DFT results

BrNdRh [R3̄m, rhombohedral]
functional: rev-vdW-DF2
volume: 27.6 Å³/atom

La₆Rh₃Te [P2₁/m, monoclinic]
functional: r2SCAN+rVV10
shear modulus: 11 GPa
Young's modulus: 31 GPa

CsGeSe₃ [P1̄, triclinic]
functional: r2SCAN+rVV10
density: 4.36 g/cm³
energy above competing phases: 77 meV/atom
cohesive energy: 3.28 eV/atom
lab value: CsGeSe3 (orthorhombic): density = 4.319 g/cm³ (single crystal, calculated from X-ray cell)

Hf4NbN5 [P63/mmc]
functional: DFT-r2SCAN
density: 12.65 g/cm³
cohesive energy: 7.26 eV/atom
states at Fermi level: 0.255 per eV per atom

Ag2HgSnTe4 [I-42m]
functional: r2SCAN+rVV10
remark: with most of the surface rearranged
elongation of the equilibrium shape: 1
flatness of the equilibrium shape: 1.14
share of the equilibrium shape on its main form of face: 49 %
mean surface energy of the equilibrium shape: 0.357 J/m²
formation energy of a 5 nm particle: -0.044 eV per atom
sphericity of the equilibrium shape: 0.93

Mo3Fe3C [Fd-3m]
functional: DFT-r2SCAN
bulk modulus: 229 GPa

Bi₂BrO₄Sm [P4/mmm, tetragonal], point defect Cu_Bi
functional: the study of a defect (r2SCAN, against HSE06's band edges)
defect's formation energy in mid-gap, under the growth that favours it: 1.27 eV

GeHg₂Se₄ [I4̄, tetragonal], (101) surface
functional: r2SCAN+rVV10
remark: may be polar
surface energy: 0.50 J/m2

Lu₅NSi₃ [P6₃/mcm, hexagonal], (101̄2) surface
functional: DFT-r2SCAN
surface energy: 1.49 J/m2

calcium indate [Fd3̄m, cubic]
functional: DFT-r2SCAN
magnetic moment: 0.00 μB/atom

Nb₅O₉Sr₂ [P4/mmm, tetragonal], (001) surface
functional: BEEF-vdW, on RPBE's structures
adsorption energy of CO by BEEF-vdW: -1.76 eV

Al₃N₄Y [Cm, monoclinic], point defect Znᵢ
functional: DFT-r2SCAN
remark: with the framework broken
binding energy of one added Zn atom: -4.02 eV

As₄Hf₇ [C2/m, monoclinic], point defect Cuᵢ
functional: DFT-r2SCAN
binding energy of one added Cu atom: -0.48 eV
volume that one added Cu atom takes up: 9.5 Å³
change of the cell's net moment with one Cu atom added: -1.52 μB

O₂Ti₅ [C2/c, monoclinic], (001) surface
functional: DFT-r2SCAN
work function: 3.04 eV

manganese phosphorus triselenide [R3̄, rhombohedral]
functional: r2SCAN+rVV10
volume: 23.4 Å³/atom

Ca₃In₂O₆ [Pmc2₁, orthorhombic]
functional: HSE06 with spin-orbit coupling
computed band gap: 3.81 eV

La3Ni4Ga2 [C2/m]
functional: r2SCAN+rVV10
density: 7.58 g/cm³
energy above competing phases: 18 meV/atom
cohesive energy: 4.75 eV/atom
states at Fermi level: 0.77 per eV per atom

AuCsGeSe₃ [C2/m, monoclinic]
functional: the study of doping limits (r2SCAN+rVV10, against HSE06's band edges)
n-type doping limit below the conduction-band bottom: 0.149 eV

Ge₂O₆Zr [Pbcn, orthorhombic]
functional: DFT (LDA)
density: 6.34 g/cm³
energy above competing phases: 24 meV/atom

NO₂Zr₆ [Pnnm, orthorhombic], point defect Feᵢ
functional: DFT (LDA)
binding energy of one added Fe atom: -1.85 eV
volume that one added Fe atom takes up: 12.7 Å³
change of the cell's net moment with one Fe atom added: 0.00 μB

InSe₄Y₅ [I4/m, tetragonal]
functional: r2SCAN+rVV10
bulk modulus: 75 GPa

zinc-blende ZnS
functional: derived from HSE06, and from the study of doping limits (r2SCAN, against HSE06's band edges)
span between the two doping limits: 3.61 eV

Mn₃Ni₁₂Ta [Im3̄m, cubic]
functional: DFT-r2SCAN
density: 9.55 g/cm³
energy above competing phases: 12 meV/atom
cohesive energy: 4.82 eV/atom
states at Fermi level: 0.65 per eV per atom

C₃KN₃O₄ [C2/m, monoclinic]
functional: r2SCAN+rVV10
shear modulus: 12 GPa
Young's modulus: 32 GPa

wurtzite gallium(III) phosphide, (101̄0) surface
functional: DFT-r2SCAN
ionization potential: 5.42 eV
lab value: GaP (F-43m): ionisation energy = 5.86 eV

ErTiSi [P4/nmm]
functional: DFT-r2SCAN
remark: 4f moments left out
magnetic moment: 0.16 μB/atom

RhSnS [P21/c], (11-1) surface
functional: DFT-r2SCAN
remark: may be polar
surface energy: 1.14 J/m2

AgCuSe₄SnZn [I4̄, tetragonal]
functional: DFT-HSE06
computed least direct gap: 0.79 eV
lab value: AgCuSe4SnZn (alloy, I-4): band gap = 1.12 eV (film)

sillenite Bi₁₂CoO₂₀
functional: DFT-r2SCAN
shear modulus: 31 GPa
Young's modulus: 80 GPa

Cu₂GeSSe₂ [Cmc2₁, orthorhombic]
functional: HSE06+D3
magnetic moment: 0.00 μB/atom

Al₆Re [Cmcm, orthorhombic]
functional: DFT-r2SCAN
formation energy: -0.21 eV/atom

ScHf4TaGe4 [P4/m]
functional: DFT-r2SCAN
shear modulus: 89 GPa
Young's modulus: 221 GPa